First-principles data

Within DFT-PBE, InGaZnO4 (R3m, no. 160) is found to have a me* of 0.20 m_e. Experimentally, InGaZnO4 (amorphous) has an electron mass of 0.34 m_e.
LiO4I (I41/a, no. 88) was studied in DFT-PBE, where its me* equals 0.65 m_e.
Within DFT-PBE, HfSiC2 (P63mc, no. 186) is found to have a B0 of 162 GPa.
CsGeI3 (R3m, no. 160) was studied in HSE06@PBE, where its calculated smallest direct gap equals 1.050 eV. As measured, CsGeI3 (R3m) has a band gap of 1.6 eV.
Within DFT-PBEsol, GeSiN2O (P21, no. 4) (+1.5% (100) biaxial strain) (remark: doubtful) is found to have a harmonic mean of the directional hole effective masses of 6.512 m_e.
CdHgSSe (P3m1) was studied in DFT-HSE06, where its calculated band gap Eg equals 0.50 eV.
Within DFT-PBEsol, TiIrNi2Si4 (Pm, no. 6) is found to have a density of 7.679 g/cc, an average nearest-neighbour interatomic distance of 2.380 Å, a unit-cell edge length a of 5.060 Å, a lattice constant b of 3.746 Å, a cell length c of 5.846 Å and an angle β between the conventional lattice vectors a and c of 113.5 °.
Within DFT-PBEsol, ordered Sn0.5Si0.5Se2 (C2, no. 5) (-0.5% (001) biaxial strain) is found to have a ΔE vs. the undeformed cell of 0.238 meV per atom and a mean in-plane stress σ∥ (positive = tensile) of -0.225 GPa.
Within DFT (LDA), chalcopyrite AgGaSe2 is found to have a calculated band gap Eg of 0.28 eV. Measurements on it find a band gap of 1.8 eV (chalcopyrite, 298 K).
ordered Hf0.5Ti0.5N (P-3m1, no. 164) (keeping the HfMoN2 lattice) was studied in DFT-PBE, where its average DOS within approximately ±0.2 eV of the Fermi level equals 0.533 states/eV per atom and its mean Fermi speed equals 4.208 10⁵ m/s.
Within DFT-r2SCAN, InCrO3 (Pnma, no. 62) (remark: not the ground state) is found to have a magnetization M of 0.60 μB/atom.
Within GFN1-xTB (tight binding), TaSi3C4 (P3m1, no. 156) (uniaxially strained by +1.5% along [11-20]) is found to have an average DOS within approximately ±0.4 eV of the Fermi level of 0.265 states/eV per atom.